DFT results

Al2 Co1 Ni2 Ti1 in #156 by EAM (force field) → cell volume per atom 13.7 Å3/atom
La2O3 (lanthanum oxide) in #191 by DFT (PBE) → cell volume per atom 23.1 Å3/atom; vs experimental value: La2O3 (Ia-3): volume = 18.62 Å³/atom (diffraction)
Sb (antimony) in #221, P = 4 GPa by PET-OMat-S (machine-learned potential) → cell volume per atom 28.3 Å3/atom; vs experimental value: Sb (Pm-3m) at ambient pressure: volume = 31.55 Å³/atom (diffraction)
Al9 Ho3 Ni2 in #71 by DFT (PBE) → cell volume per atom 18.0 Å3/atom
3C-SiC in F-43m, +2.4% uniaxial strain along [110] by DFT (PBEsol) → cell volume per atom 10.6 Å3/atom; vs experimental value: unstrained SiC (F-43m): volume = 10.35 Å³/atom (diffraction)
KPdIn in F-43m by DFT (PBE) → cell volume per atom 29.0 Å3/atom
RuAl2 in I4/mmm by DFT-LDA → cell volume per atom 13.4 Å3/atom
N5 Nb2 Ti2 Zr1 in #160, -2.4% strain applied along the [0001] axis by r2SCAN meta-GGA → cell volume per atom 10.4 Å3/atom
monoclinic indium germanate, +1% strain applied along the [001] axis by PET-OMat-S (machine-learned potential) → cell volume per atom 13.5 Å3/atom; vs experimental value: unstrained In2Ge2O7 (C2/m): volume = 12.73 Å³/atom (300 K, diffraction)
FeNbO4 (iron(III) niobate) in #119 by DFT (PBE) (remark: not the ground state) → cell volume per atom 12.7 Å3/atom; vs experimental value: FeNbO4 (P2/c): volume = 10.82 Å³/atom (diffraction)
W2MoSi6 in C222, +0.8% biaxial strain in the (100) plane by PET-MAD-S 1.6 (machine-learned potential) → cell volume per atom 13.4 Å3/atom
Ta (tantalum) in #139 by DFT (PBE) → cell volume per atom 18.6 Å3/atom; vs experimental value: Ta (P-421m): volume = 18.41 Å³/atom (diffraction)
Al8 Ba1 Zr1 in #12, +1.2% strain applied along the [010] axis by r2SCAN meta-GGA → cell volume per atom 20.8 Å3/atom
B2 RhAl in Pm-3m by DFT (PBE) → cell volume per atom 13.6 Å3/atom
Cu2InGaO4 in P-3m1, -2.4% biaxial strain in the (0001) plane by MACE-MPA-0 (machine-learned potential) → cell volume per atom 12.5 Å3/atom
AuB3P3 in Pm by DFT (PBE) → cell volume per atom 16.6 Å3/atom
ordered CdSe0.5Te0.5 in #156 by DFT (PBE) → cell volume per atom 33.4 Å3/atom
fcc La in Fm-3m by PET-MAD-S 1.6 (machine-learned potential) → cell volume per atom 36.2 Å3/atom; vs experimental value: volume = 37.30 Å³/atom (diffraction)
B3 N5 Sc2 in #5 by PET-MAD-S 1.6 (machine-learned potential) → cell volume per atom 8.8 Å3/atom
Ni3 Sn4 in #12, P = 1.5 GPa by DFT-LDA → cell volume per atom 16.7 Å3/atom; vs experimental value: Ni3 Sn4 (C2/m) at ambient pressure: volume = 17.86 Å³/atom (diffraction)
Ir5 Pt1 W6 in #25 by DFT (PBEsol) → cell volume per atom 14.8 Å3/atom
Au1 Co1 Li2 Mg4 in #166 by DFT (PBEsol) → cell volume per atom 16.3 Å3/atom
Al2 B1 N6 Sc3 in #156 by r2SCAN meta-GGA → cell volume per atom 11.8 Å3/atom
C1 Nb2 Si1 in #166 by LAK → cell volume per atom 14.7 Å3/atom